Ti3CrCN [Amm2] (spins 120° spiral) was studied in DFT (PBEsol), where its unit-cell parameter a equals 2.985 Å, its lattice constant b equals 6.993 Å, its cell length c equals 6.670 Å, its ρ_calc equals 5.285 g/cm^3 and its mean NN distance equals 1.995 Å.
LaMn7O12 [Im-3] was studied in DFT (PBEsol), where its unit-cell parameter a equals 7.403 Å, its ρ_calc equals 5.856 g/cm^3 and its mean NN distance equals 1.975 Å.
Within r²SCAN+D3(BJ), C₈H₂₀Cu₂I₂N₄S₄ [No. 2] (under 2 GPa) is found to have a unit-cell parameter a of 7.073 Å, a lattice constant b of 7.587 Å, a cell length c of 8.940 Å, a ρ_calc of 2.614 g/cm^3, a mean NN distance of 1.278 Å and a shortest I–X distance (X in the first shell) of 2.523 Å. Measurements on C8H20Cu2I2N4S4 (P-1) find a = 7.429, b = 8.076, c = 9.614 Å (single crystal, 296 K, single-crystal X-ray diffraction, on the paper's own axes).
Al5 Ga3 N7 P1 [No. 156] was studied in r2SCAN meta-GGA, where its unit-cell parameter a equals 3.203 Å, its cell length c equals 21.05 Å, its ρ_calc equals 4.201 g/cm^3, its mean NN distance equals 1.936 Å, its shortest Ga–X distance (X in the first shell) equals 1.952 Å and its distance from gallium to the furthest atom in its first coordination sphere equals 2.195 Å.
Cd1 Pb3 S2 Se2 [No. 166] was studied in r2SCAN meta-GGA, where its unit-cell parameter a equals 4.200 Å, its cell length c equals 41.28 Å, its ρ_calc equals 7.551 g/cm^3 and its mean NN distance equals 2.946 Å.
Within HSE06 hybrid DFT, Al2 Cd2 F2 Ge1 O8 Si1 [No. 5] (uniaxially strained by -0.8% along [010]) is found to have a unit-cell parameter a of 6.452 Å, a lattice constant b of 8.530 Å, a cell length c of 7.062 Å, a ρ_calc of 5.170 g/cm^3, a mean NN distance of 1.805 Å and a shortest Al–X distance (X in the first shell) of 1.837 Å.
Ag1 I6 Na1 [No. 2] (biaxially strained by -0.75% in the (001) plane) was studied in HSE06 hybrid DFT, where its unit-cell parameter a equals 4.702 Å, its lattice constant b equals 7.624 Å, its cell length c equals 10.51 Å, its ρ_calc equals 3.999 g/cm^3, its mean NN distance equals 2.759 Å and its shortest I–X distance (X in the first shell) equals 2.689 Å.
Cd1 Pb3 Se4 [No. 123] (P4mm-ordered) was studied in r2SCAN meta-GGA, where its unit-cell parameter a equals 4.315 Å, its cell length c equals 12.04 Å, its ρ_calc equals 7.777 g/cm^3 and its mean NN distance equals 2.914 Å.
Within r²SCAN+D3(BJ), C₃₀H₃₂N₂O₂ [No. 2] (under 3 GPa) is found to have a unit-cell parameter a of 7.093 Å, a cell length c of 9.483 Å, a ρ_calc of 1.554 g/cm^3, a mean NN distance of 1.147 Å, a shortest H–X distance (X in the first shell) of 1.079 Å and a distance from hydrogen to the furthest atom in its first coordination sphere of 1.094 Å.
Within HSE06+D3, C2 N2 Te2 [No. 19] (under 2 GPa) is found to have a unit-cell parameter a of 5.014 Å, a lattice constant b of 6.318 Å, a cell length c of 16.34 Å, a ρ_calc of 3.941 g/cm^3, a mean NN distance of 1.458 Å and a shortest C–X distance (X in the first shell) of 1.159 Å.
Within r2SCAN meta-GGA, C5 Ti1 V4 [No. 166] (under 3 GPa) is found to have a unit-cell parameter a of 2.946 Å, a cell length c of 36.08 Å, a ρ_calc of 5.727 g/cm^3, a mean NN distance of 2.072 Å, a shortest Ti–X distance (X in the first shell) of 2.123 Å and a distance from titanium to the furthest atom in its first coordination sphere of 2.123 Å.
Ge3 Zr5 [No. 193] was studied in r2SCAN meta-GGA, where its unit-cell parameter a equals 8.078 Å, its cell length c equals 5.618 Å, its ρ_calc equals 7.050 g/cm^3, its mean NN distance equals 2.769 Å, its shortest Zr–X distance (X in the first shell) equals 2.756 Å and its distance from zirconium to the furthest atom in its first coordination sphere equals 3.562 Å. When it is measured, a = 8.029, c = 5.594 Å (D8_8) and the density is 7.29 g/cm³ (Mn5Si3 type, x-ray density).
KCN5O2 [Cc] (-1.5% biaxial strain in the (001) plane) was studied in HSE06 hybrid DFT, where its unit-cell parameter a equals 11.40 Å, its lattice constant b equals 5.133 Å, its cell length c equals 8.927 Å, its ρ_calc equals 1.952 g/cm^3, its mean NN distance equals 1.453 Å and its shortest C–X distance (X in the first shell) equals 1.326 Å.
Within r²SCAN+D3(BJ), C8 O4 Se2 [No. 58] (under 0.5 GPa) is found to have a unit-cell parameter a of 3.951 Å, a lattice constant b of 8.830 Å, a cell length c of 11.50 Å, a ρ_calc of 2.633 g/cm^3, a mean NN distance of 1.347 Å and a shortest C–X distance (X in the first shell) of 1.200 Å. As measured, C8 O4 Se2 (Pnnm) has a = 4.155, b = 8.943, c = 11.601 Å (diffraction, on the paper's own axes).
Within HSE06+D3, F2 O6 P2 Ti1 [No. 147] (under 1.5 GPa) is found to have a unit-cell parameter a of 5.163 Å, a cell length c of 5.893 Å, a ρ_calc of 2.976 g/cm^3, a mean NN distance of 1.545 Å, a shortest O–X distance (X in the first shell) of 1.499 Å and a distance from oxygen to the furthest atom in its first coordination sphere of 1.499 Å.
Within r2SCAN meta-GGA, rhombohedral LaNiO₃ is found to have a unit-cell parameter a of 5.430 Å, a cell length c of 13.07 Å, a ρ_calc of 7.331 g/cm^3, a mean NN distance of 2.033 Å and a d_min(Ni–any atom) of 1.925 Å. When LaNiO3 (R-3c) is measured, a = 5.456, c = 13.143 Å (298 K, X-ray powder diffraction) and the density is 7.219 g/cm³ (rhombohedral).